Calculated properties

| crystal | space group | system | method | result | measured |
|---|---|---|---|---|---|
| PbICl | Pnma | - | GGA-PBE | net magnetic moment μ 0.00 μB/atom | - |
| LiMnRhGa | F-43m | - | r²SCAN | maximum local magnetic moment 3.86 μ_B; J_s 0.00 T; absolute spin polarisation at the Fermi level 0.0 %; energy of the lowest non-ferromagnetic order relative to the ferromagnetic state -151 meV per magnetic atom | - |
| CaAuAl | Pnma | - | r²SCAN | density 6.88 g/cm3; energy above the lowest-energy combination of other phases -56 meV per atom; atomization energy per atom 3.78 eV/atom; total density of states (TDOS) at E_F 0.33 per eV per atom | - |
| K2B2S3O13 | P1 | - | HSE | computed direct band gap 7.61 eV | - |
| Li3In2AlSn3 | P3m1 | - | r²SCAN | net magnetic moment μ 0.00 μB/atom | - |
| KNO | Cmce | - | r2SCANh | volume 18.6 Å^3/atom | - |
| Li2Sr2MnO4F3 | P-421m | - | r2SCAN+U | density 3.77 g/cm3; energy above the lowest-energy combination of other phases 69 meV per atom | - |
| SrLaMnO4 | I4mm | - | r2SCAN+U | volume 13.5 Å^3/atom | - |
| CsTlSe | F-43m | - | HSE | computed E_g 1.90 eV | - |
| Li3Ca3SbP2 | P-62m | - | GGA-PBE | net magnetic moment μ 0.00 μB/atom | - |
| CsAuO2 | Immm | - | r²SCAN | density 6.08 g/cm3; energy above the lowest-energy combination of other phases 5 meV per atom; atomization energy per atom 3.34 eV/atom | - |
| hexagonal perovskite Ba5Ta4O15 | - | gap: G0W0, wavelength: 589, thickness: 500 | r2SCAN with independent particles and G0W0's gap, at 589 nm | n at 589 nm (for ħω < direct E_g) 2.06; Δn at 589 nm (for hν < direct E_g) 0.080 | - |
| Cs3AuO2 | Ibam | - | r²SCAN | net magnetic moment μ 0.00 μB/atom | - |
| CsZn4As3 | P4/mmm | - | r2SCAN+rVV10 | volume 22.7 Å^3/atom | volume 23.08 Å³/atom (200 K, diffraction) |
| CsCd4P3 | P4/mmm | - | r²SCAN | net magnetic moment μ 0.00 μB/atom | - |
| LiBa2B5O10 | P21/m | - | r²SCAN | density 3.93 g/cm3; energy above the lowest-energy combination of other phases -21 meV per atom; atomization energy per atom 6.46 eV/atom | - |